Simulation summary

Q: What does LDA give for YAuO2 [No. 194] (+3% equibiaxial strain in (0001), other strain components zero)?
A: The mean electronic relative permittivity is 5.301, the long-wavelength refractive index (mean over directions) is 2.302 and the birefringence (extraordinary less ordinary index) is -0.035.

Q: What does HSE give for B1 chromium nitride (remark: not the ground state)?
A: The magnetic moment is 1.5 μB/atom.

Task: estimate the GW (G0W0@LDA) result for Mo2SSe2Te [No. 156] (+1.5% equibiaxial strain in (0001), other strain components zero) (remark: doubtful).
Answer: calculated band gap 0.8 eV

Q: What does rSCAN give for cobalt [No. 225]?
A: The magnetic moment is 1.8 μB/atom.
Experimentally, Co (Fm-3m) has a net moment of 1.75 μB/atom (extrapolated to 0 K, by extrapolation from cubic alloys).

Task: estimate the GGA-PBEsol result for Co5Pd [No. 155] (ε = -3% along [1-100], all other strain components zero).
Answer: magnetic moment 1.4 μB/atom

Q: What does LDA give for Pb4SSe2Te [No. 6]?
A: The hole mass (harmonic mean over directions) is 0.229 m_e.

Task: estimate the HSE result for ScGaN2 [No. 156] (using the InGaN2 cell parameters).
Answer: calculated smallest direct gap 2.978 eV

Task: estimate the GGA-PBE result for 15R-zinc sulfide [No. 160].
Answer: energy relative to the P63mc structure 0.37 meV/atom

Q: What does PET-OMat-S (machine-learned potential) give for Pb3CdTe4 [No. 123]?
A: The volume is 34 Å³/atom.

Q: What does vdW-DF-C09 give for Hf2ZrMoN4 [P3m1]?
A: The density of states within about 0.2 eV of the Fermi level is 0.390 states/eV per atom.

Task: estimate the PBE+D3(BJ) result for VMoSe4 [No. 187].
Answer: formation energy -0.7 eV/atom

Q: What does rev-vdW-DF2 give for CdSnBr4 [No. 12]?
A: The volume is 32 Å³/atom.

Q: What does GGA-PBE give for scandium tantalate [No. 65] (remark: without LO-TO splitting)?
A: The highest zone-center phonon is 792 cm-1.

Task: estimate the GGA-PBE result for Fe4CdB4Pb [Cmmm] (at 8 GPa).
Answer: lattice constant a 2.934 Å, lattice constant b 12.68 Å, lattice constant c 5.680 Å, density 9.211 g/cm³, mean distance to the nearest neighbour 2.074 Å and shortest distance from B to its first shell of neighbours 1.722 Å

Task: estimate the GGA-PBE result for GaAlO3 [No. 8].
Answer: hole mass (harmonic mean over directions) 4.103 m_e

Task: estimate the PET-OMat-S (machine-learned potential) result for HfSi5C4Ge2 [No. 25].
Answer: shear modulus (Hill average) 41.67 GPa and Young's modulus (Hill average) 113.0 GPa